Simulation summary

We ran PBEsol on SrPd2In in Pmma (-2% biaxial strain in the (001) plane) and found that its density of states N(E) averaged over approximately EF ± 0.2 eV is 0.432 states/eV per atom, its strain energy per atom is 8.329 meV atom⁻¹ and its average of the two in-plane principal stresses (tension taken as positive) is -3.047 GPa.
We ran MEAM (force field) on FePt in Pm3̄m (remark: not the ground state) and found that its cell volume per atom is 13 Å³ per atom. When FePt (P4/mmm) is measured, the volume is 13.80 Å³/atom (diffraction).
When ZrAuAl in Imma (at the lattice parameters of ZrCuAl) is calculated with PBEsol, the calculated band-gap energy is 0.0 eV.
We ran r2SCAN+rVV10 on HfNi₄Li in F4̄3m and found that its enthalpy of formation is -0.3 eV per atom.
When Fe₅Hg in Cmmm is calculated with MACE-MPA-0 (machine-learned potential), the VRH shear modulus G is 61.03 GPa, the VRH-averaged elastic modulus E is 162.6 GPa, the isotropic Poisson ratio (VRH) is 0.332, the longitudinal wave speed cL in a polycrystal is 4.945 km s⁻¹, the vt (polycrystal) is 2.480 km s⁻¹ and the ΘD (elastic) is 348.8 K.
When ordered LiMg₀.₅Cd₀.₅Sb in P4̄m2 (at the lattice parameters of Li₂MgCdBi₂) is calculated with rMGGAC, the calculated direct gap Eg,dir is 1.850 eV.
When Ag2Au6GaSb in C2 is calculated with r2SCAN, the cell volume per atom is 18 Å³ per atom.
We ran r2SCAN on K₃OsS₄ in I4/mmm and found that its density of states N(E) averaged over approximately EF ± 0.2 eV is 0.505 states/eV per atom, its spin polarization near EF is 49.28 % and its maximum site-projected spin moment is 0.890 μ_B.
When HfTaNbWC₄ in Cm is calculated with r2SCAN, the cell volume per atom is 11 Å³ per atom.
We ran PBEsol on La3Ga5SnO14 in P321 (-3% biaxial strain in the (0001) plane) and found that its cell volume per atom is 13 Å³ per atom. Experimentally, unstrained La3Ga5SnO14 (P321) has a volume of 13.19 Å³/atom (diffraction).
When C₆H₆In₂F₂O₄ in P1̄ is calculated with rVV10, the VRH shear modulus G is 11.32 GPa, the VRH-averaged elastic modulus E is 29.64 GPa and the isotropic Poisson ratio (VRH) is 0.309.
We ran WC on ordered Zr₀.₇₅Ti₀.₂₅S₂ in P4̄3m and found that its CBM effective mass is 0.63 m₀.
We ran PET-OMat-S (machine-learned potential) on ordered Mg₀.₁₂₅Cd₀.₇₅Zn₀.₁₂₅S in P4̄2m and found that its cell volume per atom is 25 Å³ per atom.
When ZrRuCo4 in F-43m is calculated with BEEF-vdW (remark: doubtful: it includes the strain energy of another functional's geometry), the enthalpy of formation is -0.1 eV per atom.
We ran r2SCAN on RbCrI₃ in C2/m (ferromagnetic configuration) and found that its magnetic moment per atom is 0.8 μB per atom.
When W₃Ag₂Ni in P4/mmm is calculated with LDA, the cell volume per atom is 15 Å³ per atom.
When WCu₂Zn in P4/mmm is calculated with r2SCAN, the cell volume per atom is 13 Å³ per atom.
When NbPt3Se6Te2 in P3m1 is calculated with r2SCAN+D3(BJ), the density of states N(E) averaged over approximately EF ± 0.4 eV is 0.361 states/eV per atom.
When CoPtFe₆ in P6̄m2 is calculated with r2SCAN (remark: not the ground state), the density of states N(E) averaged over approximately EF ± 0.2 eV is 0.611 states/eV per atom, the spin polarization near EF is -56.10 % and the maximum site-projected spin moment is 3.013 μ_B.
We ran BEEF-vdW on HgI in I4/mmm (at 2 gigapascals) and found that its cell volume per atom is 36 Å³ per atom. When HgI (I4/mmm) at ambient pressure is measured, the volume is 34.92 Å³/atom (150 K, diffraction).
We ran GFN1-xTB (tight binding) on Si₂CGe in Pmc2₁ (-1.5% biaxial strain parallel to (100)) and found that its cell volume per atom is 16 Å³ per atom.
We ran HSE06+D3 on C₄H₂₀B₄Cl₂N₂O₆ in P1̄ and found that its cell parameter a is 5.258 Å, its b-axis lattice constant is 8.564 Å, its lattice parameter c is 9.149 Å, its ρ_calc is 1.415 g/cm³, its ⟨dNN⟩ is 1.152 Å and its shortest bond length from Cl to its first coordination sphere is 2.064 Å.
When C₉H₉NO₂ in P1̄ (-2.4% biaxial strain parallel to (001)) is calculated with rVV10, the CBM effective mass is 1.38 m₀.
We ran PBEsol on In₂Ga₂Al₂AsN₅ in C2 and found that its cell volume per atom is 14 Å³ per atom.
When LiO₂F in P4₂/ncm is calculated with rev-vdW-DF2 (remark: doubtful), the lattice parameter c is 8.833 Å.
When A15 Ta₃Au (-2% biaxial strain parallel to (111)) is calculated with PBEsol, the cell volume per atom is 17 Å³ per atom. When unstrained Ta3Au (Pm-3n) is measured, the volume is 17.78 Å³/atom (diffraction).
When CuInSnTeSe₃ in P1 ([010] axis strained uniaxially by -2.4%) is calculated with HSE06, the cell parameter a is 5.705 Å, the b-axis lattice constant is 5.862 Å, the lattice parameter c is 7.091 Å, the ρ_calc is 5.551 g/cm³, the ⟨dNN⟩ is 2.520 Å and the shortest bond length from Cu to its first coordination sphere is 2.465 Å.
We ran MACE-MPA-0 (machine-learned potential) on PtCoNi14 in Amm2 and found that its enthalpy of formation is 0.0 eV per atom.
We ran MS0 on NiFe₃O₆ in Cmmm ([001] axis strained uniaxially by -1.5%) and found that its magnetic moment per atom is 0.5 μB per atom.
We ran revTPSS on rock-salt LaN (at 9 gigapascals) and found that its calculated band-gap energy is 0.0 eV.
We ran EAM (force field) on ordered Ta₃W₀.₅Mo₀.₅ in I4/mmm (remark: without LO-TO splitting) and found that its top zone-centre optical mode is 203 cm-1.
When Ba₃In₂As₂P₂ in Cm (+0.75% biaxial strain parallel to (001)) is calculated with HSE06, the calculated band-gap energy is 0.8 eV.